KAlOS in Cmce by HSE -> calculated energy band gap 4.46 eV
warwickite-type MgInO(BO3) by HSE -> calculated energy band gap 4.45 eV
rhodium orthovanadate in P-421m by HSE -> calculated energy band gap 1.35 eV
TiTa5Re10N24 in C2/m by GGA-PBEsol -> calculated energy band gap 0.00 eV
SrCa2WO6 in R3 by HSE -> calculated energy band gap 4.99 eV
KLa3NiPtTe3 in R-3m by r2SCAN+D4 -> calculated energy band gap 0.00 eV
OsSiS in Pmn21 by HSE -> calculated energy band gap 1.14 eV
NaBaHfSbO6 in P42/nnm by HSE -> calculated energy band gap 5.34 eV
Ba2Sr2Ca2H7Cl4F in Pmm2 by HSE -> calculated energy band gap 3.48 eV
BeCN2 in P-1 by HSE -> calculated energy band gap 3.79 eV
Ca4SnSe5 in I4/m by r2SCAN+rVV10 -> calculated energy band gap 1.62 eV; vs experiment: Sn0.2Ca0.8Se (alloy, Fm-3m): band gap 2.0 eV (film)
NbV3O10 in Pmn21 by HSE -> calculated energy band gap 3.05 eV
LaPt2Si in I41/amd by r²SCAN -> calculated energy band gap 0.00 eV
Cs2Sr2HfTi2O8F2 in Fmm2 by HSE -> calculated energy band gap 4.34 eV
Li3Cd28VSe32 in R3m by HSE -> calculated energy band gap 1.35 eV
cubic Laves phase LaPt2 by r²SCAN -> calculated energy band gap 0.00 eV; vs experiment: band gap 0 eV (a metal, no gap)
K6MgTa2(PO4)6 in R-3 by HSE -> calculated energy band gap 5.32 eV
PbLu15W7TcO48 in P1 by r2SCANh -> calculated energy band gap 1.52 eV
Lu6Ni3Zn2 in I4/mmm by r²SCAN -> calculated energy band gap 0.00 eV
KTi5O4Te2 in P4/mmm by GGA-PBEsol -> calculated energy band gap 0.00 eV
Bi4Si3O11(O2) in C2 by HSE -> calculated energy band gap 4.92 eV
FeCoSi2 in P21 by r²SCAN -> calculated energy band gap 0.00 eV
RbScAl4CTeSe5 in Cm by evGW0 -> calculated energy band gap 2.75 eV
LiY7Ni7TiF40 in P1 by r2SCAN+U -> calculated energy band gap 1.57 eV